Calculated properties

BaGeF6 in R-3m; r2SCAN+U; bulk modulus K 60 GPa
CaSi(BO3)2 (10-14) surface in R-3; DFT-r2SCAN; ionisation energy 6.97 eV
Th3TlC in Pm-3m; r2SCAN+rVV10; bulk modulus K 92 GPa
Mn2Co4GaGe (11-20) surface in R-3m, slab: large; RPBE; N adsorption energy (RPBE) -0.95 eV
HgZn3Te4 in Pmn21, Sn on Te's site; the study of a defect (r2SCAN+rVV10, against HSE06's band edges); E_form (mid-gap Fermi level, growth conditions favoring the defect) 2.35 eV; mid-gap defect formation energy minimised over sites and allowed chemical potentials 2.35 eV
Ag2HgSnTe2S2 in C2; a search for surface states (r2SCAN+rVV10) (remark: a narrow gap among heavy atoms, without spin-orbit coupling); semilocal-DFT surface bandgap 0.22 eV
Zr2Cu in I4/mcm; DFT-r2SCAN; V/N 19.0 Å³ per atom; vs experiment: Zr2Cu (I4/mmm): volume = 19.33 Å³/atom (diffraction)
SnGeO4 in Cmmm, interstitial Cu; a hydrogen-like model (on r2SCAN's band mass) (remark: a hydrogen-like estimate); donor level below the CBM 0.02 eV
Nb3Be3B in Imm2; DFT-r2SCAN; G 134 GPa; Young's modulus E 326 GPa
ZrPt6Sn (112) surface in P4/mmm; r2SCAN+rVV10; γ_surf 2.01 J/m2
InAsS3 in Cmc21, sulfur interstitial; the study of a defect (r2SCAN+rVV10, against HSE06's band edges); E_form (mid-gap Fermi level, growth conditions favoring the defect) 0.96 eV; ΔE_f of the interstitial (E_F at mid-gap, μ of the pure element) 0.96 eV
MnFe2Ge3 in Cmmm, dilute Bi solute; DFT-r2SCAN; enthalpy of solution of Bi 1.03 eV; solution energy of Bi at the solubility limit 1.03 eV; relaxation volume of the Bi solute 10.8 Å^3